Computed values

zincblende aluminium nitride, on the lattice of GaN
functional: PBEsol
mean electronic relative permittivity: 4.816
long-wavelength refractive index (mean over directions): 2.195
birefringence (extraordinary less ordinary index): 0.000
experimental value: unstrained AlN (wurtzite, P63mc): refractive index = 2.2 (300 K); unstrained AlN (zinc blende, F-43m): electronic permittivity = 4.2

orthorhombic silver aluminium oxide, +2.4% biaxial strain in the (010) plane
functional: HSE06@PBE
calculated band gap: 2.39 eV
experimental value: unstrained AgAlO2 (orthorhombic β, Pna21): band gap = 2.95 eV

Co2CuTe4 (space group Fd-3m, No. 227)
functional: MACE-MPA-0 (machine-learned potential)
lowest optical phonon at the zone centre (negative if imaginary): 73.91 cm⁻¹

BiTiBaNaO6 (space group F-43m, No. 216)
functional: PBEsol
volume: 13.2 Å³ per atom

TaSiC2 (space group R3m, No. 160)
functional: LDA
elastic Debye temperature: 500.9 K

rocksalt lead monotelluride (space group Fm-3m, No. 225), +1% uniaxial strain along [001]
functional: PBE
volume: 35.6 Å³ per atom
experimental value: unstrained PbTe (Fm-3m): volume = 33.61 Å³/atom (298 K, diffraction)

NiPdCoFe (space group Pmmm, No. 47)
functional: EAM (force field)
shear modulus (Hill average): 52.63 GPa
Young's modulus (Hill average): 141.9 GPa
Poisson's ratio (Hill average): 0.348
longitudinal speed of sound in a polycrystal: 4.888 km/s
transverse speed of sound in a polycrystal: 2.362 km/s
elastic Debye temperature: 342.2 K

Pb3SSe2 (space group C2/m, No. 12), +1.2% biaxial strain in the (001) plane
functional: PBEsol
remark: doubtful: it relaxed to a cell whose proportions differ from the given one's by over 8%
volume: 27.8 Å³ per atom

AlGaIn2O6 (space group R3, No. 146), +3% biaxial strain in the (11-20) plane
functional: SevenNet-l3i5 (machine-learned potential)
volume: 11.6 Å³ per atom

In2AsAlN4 (space group Pm)
functional: PBE
remark: doubtful: the gap is so narrow that the bands may be inverted
hole mass (harmonic mean over directions): 0.717 m_e

bismuth(III) iodide, atomically thin sheet
functional: PBEsol
calculated band gap: 2.54 eV

2H-gallium monoarsenide, +2.4% biaxial strain in the (0001) plane
functional: GFN1-xTB (tight binding)
remark: without LO-TO splitting
top optical phonon: 207 cm⁻¹
experimental value: GaAs (P63mc): highest zone-centre phonon = 267 cm⁻¹ (nanostructure, Raman scattering at room temperature)

HgCdSSe (space group P3m1, No. 156), +1.6% uniaxial strain along [0001]
functional: LDA
volume: 26.1 Å³ per atom

Co7PtSi4 (space group Pmm2, No. 25)
functional: PBE
density of states within about 0.4 eV of the Fermi level: 0.949 states/eV per atom
spin polarisation near the Fermi level: -11.66 %
largest spin moment on one atom: 0.406 μB

delafossite copper aluminum dioxide (space group R-3m, No. 166)
functional: revPBE
calculated band gap: 1.66 eV

TiZr2HfSe8 (space group Amm2, No. 38)
functional: PBE
density: 4.859 g/cm³
mean distance to the nearest neighbour: 2.576 Å
lattice constant a: 3.746 Å
lattice constant b: 10.57 Å
lattice constant c: 17.96 Å
mean distance from the Se site to its 2 nearest neighbours: 2.613 Å

NbSeTe (space group P63mc, No. 186)
functional: LDA
remark: doubtful
density of states within about 0.4 eV of the Fermi level: 0.770 states/eV per atom

magnesium gallium selenide (space group I-42m, No. 121)
functional: PBE
energy of formation: -0.77 eV per atom

InNaRb2F6 (space group Fm-3m, No. 225)
functional: r2SCAN
volume: 16.2 Å³ per atom

Mo3WS8 (space group Imm2), +2% biaxial strain in the (010) plane
functional: rev-vdW-DF2
calculated band gap: 0.63 eV

Zn4CdSe5 (space group I-4m2, No. 119), -2% uniaxial strain along [001]
functional: Stillinger-Weber (force field)
volume: 23.5 Å³ per atom

W4Se5Te3 (space group Cm, No. 8), +3.6% shear strain between [100] and [010]
functional: PBE+D3(BJ)
mean distance to the nearest neighbour: 2.582 Å
shortest distance from Se to its first shell of neighbours: 2.530 Å
longest distance from Se to its first shell of neighbours: 2.559 Å

AlB3N4 (space group C2/m, No. 12), at 6 GPa
functional: r2SCAN+D3(BJ)
calculated smallest direct gap: 2.616 eV

OsCrO6 (space group P4/mbm, No. 127)
functional: r2SCAN
energy of formation: -1.14 eV per atom

TiZrMn2O6 (space group R3, No. 146), +0.75% biaxial strain in the (0001) plane
functional: PBE
largest spin moment on one atom: 4.699 μB

NaVO2 (space group R-3m), -1.5% biaxial strain in the (001) plane
functional: PBEsol
remark: not the ground state; without LO-TO splitting
top optical phonon: 563 cm⁻¹

LaCu (space group Pm-3m), on the lattice of LaAg
functional: PET-OMAD-S (machine-learned potential)
longitudinal speed of sound in a polycrystal: 2.821 km/s
transverse speed of sound in a polycrystal: 1.344 km/s
elastic Debye temperature: 150.6 K

Ga2AlN3 (space group Immm), -2% uniaxial strain along [100]
functional: PBEsol
lowest optical phonon at the zone centre (negative if imaginary): 173.8 cm⁻¹
mean electronic relative permittivity: 6.847

Pb8MgAu (space group C222, No. 21)
functional: MACE-MPA-0 (machine-learned potential)
remark: without LO-TO splitting
top optical phonon: 196 cm⁻¹

Ga4TeSeS2 (space group P3m1)
functional: PET-OMAD-S+D3(BJ) (machine-learned potential)
bulk modulus: 37 GPa

antifluorite Li2Te (space group Fm-3m), at 0.5 GPa
functional: PBEsol
calculated band gap: 3.18 eV

Al3InAs4 (space group P-43m)
functional: GW (G₀W₀@PBE)
calculated band gap: 1.87 eV